Calculated properties

- hafnon (hafnium silicate): r²SCAN calculated minimum direct energy gap 6.406 eV
- cubic CdRuPdIn in F4̄3m: WC D(E) averaged from about 0.2 eV below to about 0.2 eV above EF 0.464 states/eV per atom, average Fermi velocity 4.813 10⁵ m/s
- LiSrAs in P4/nmm: SOGGA formation energy from the elements -1.00 eV atom⁻¹
- tetragonal Al₄SnSiSe₂ in I4̄: GGA-PBEsol calculated energy band gap 0.82 eV
- orthorhombic Si₄C₃Ge in Pmm2, +2% (001) biaxial strain, out-of-plane dimension fixed: PET-MAD-S 1.6 (machine-learned potential) lowest ω_opt(Γ) (< 0 if imaginary) 164.1 cm-1
- orthorhombic K₃F₂Br in Immm, +3% [100] uniaxial strain: r²SCAN cell volume per atom 25.6 Å^3/atom
- monoclinic K₄AuI₂Cl in P2/m: r²SCAN cell volume per atom 39.2 Å^3/atom
- Ca6PtAg in Amm2, +2.25% uniaxial strain along [010]: HSE calculated energy band gap 0.00 eV
- rhombohedral CaFe₂HfO₆ in R3: PBEsol+SOC (remark: not the ground state) magnetic moment per atom 0.91 μ_B/atom
- MoSi2-type Ti₂Zn: PBEsol+DMFT largest persistent d-electron local moment in the paramagnet 0.149 μB, max. d-shell μ_inst 1.697 μB, mass enhancement factor 1.188
- tetragonal SrLa₂ in I4/mmm: GGA-PBEsol intrinsic resistivity at 300 K 87.3 μΩ cm
- orthorhombic Ag₃PtCu₂Al₂ in Fmmm: HSE (remark: doubtful: the cell and its end members may not have kept one structure) ΔH_mix relative to Pt₂CuAl (P4/mmm) and Ag₂CuAl (P4/mmm) 21.01 meV atom⁻¹
- KFePb2O6 in R3: r2SCAN+rVV10 (remark: not the ground state) maximum local spin moment 2.388 μB
- TiZrMo4 in F-43m: MACE-MPA-0 (machine-learned potential) lowest ω_opt(Γ) (< 0 if imaginary) 115.5 cm-1
- trigonal HfZr₂Se₆ in P3̄1m: HSE06+D3 calculated energy band gap 1.04 eV
- NbW in Fd-3m, -2% uniaxial strain along [001]: r²SCAN D(E) averaged from about 0.2 eV below to about 0.2 eV above EF 0.623 states/eV per atom, average Fermi velocity 7.484 10⁵ m/s, strain energy 6.458 meV atom⁻¹, uniaxial stress σ (positive in tension) -6.239 GPa
- RuNiAgAl2 in I4mm, +2.25% biaxial strain in the (001) plane: GGA-PBEsol intrinsic resistivity at 300 K 12.7 μΩ cm
- hexagonal ZrNbVN₃ in P6₃22: r²SCAN formation energy from the elements -1.23 eV atom⁻¹
- tetragonal Rb₂NaLuF₆ in I4/m: HSE calculated minimum direct energy gap 8.668 eV
- Ru2Si3 in I4/mmm: r2SCAN+D3(BJ) formation energy from the elements -0.41 eV atom⁻¹
- tetragonal magnesium acetylide in P4₂/mnm: LDA lowest ω_opt(Γ) (< 0 if imaginary) -109.9 cm-1, average high-frequency dielectric constant 4.303, isotropically averaged refractive index n(λ → ∞) 2.074, ne − no -0.171
- Cu2Al3 in P-3m1, +1% uniaxial strain along [11-20]: HSE lowest ω_opt(Γ) (< 0 if imaginary) 116.8 cm-1
- orthorhombic AuS₂I in C222₁: PET-OMat-S+D3(BJ) (machine-learned potential) (remark: without LO-TO splitting) top zone-centre optical mode 610 cm-1
- trigonal BeMn₂O₈ in P3̄m1: HSE06+D3 (remark: without LO-TO splitting) top zone-centre optical mode 1121 cm-1
- monoclinic CoInSi in P2₁/m, +3% isotropic strain within the (010) plane: r²SCAN calculated energy band gap 0.00 eV
- orthorhombic TiMoPtAl in Pmmm: vdW-DF3-opt1 D(E) averaged from about 0.2 eV below to about 0.2 eV above EF 0.851 states/eV per atom, average Fermi velocity 3.134 10⁵ m/s
- cubic TaNb₂Ru in F4̄3m: PET-OMat-S (machine-learned potential) lowest ω_opt(Γ) (< 0 if imaginary) 165.4 cm-1
- pyrite-type tin dioxide, +0.5% [111] uniaxial strain: N12 lowest ω_opt(Γ) (< 0 if imaginary) 92.14 cm-1
- cubic YMg₃Pt₄Sb₄ in P4̄3m: PET-OMAD-S (machine-learned potential) cell volume per atom 21.4 Å^3/atom
- wurtzite GaN in P63mc, +1% biaxial strain in the (10-10) plane: GGA-PBEsol calculated energy band gap 1.71 eV; vs experimental value: unstrained GaN (wurtzite, P63mc): band gap 3.5 eV
- hexagonal TaMoCo₆ in P6̄m2, using the TaMoRh₆ cell parameters: AM05 (remark: doubtful) D(E) averaged from about 0.2 eV below to about 0.2 eV above EF 1.158 states/eV per atom, spin polarisation near the Fermi level -43.67 %, maximum local spin moment 0.821 μB
- tetragonal Hf₂CuH₂ in I4/mmm: SevenNet-0 (machine-learned potential) (remark: doubtful: it relaxed to a cell whose proportions differ from the given one's by over 8%) cell volume per atom 12.1 Å^3/atom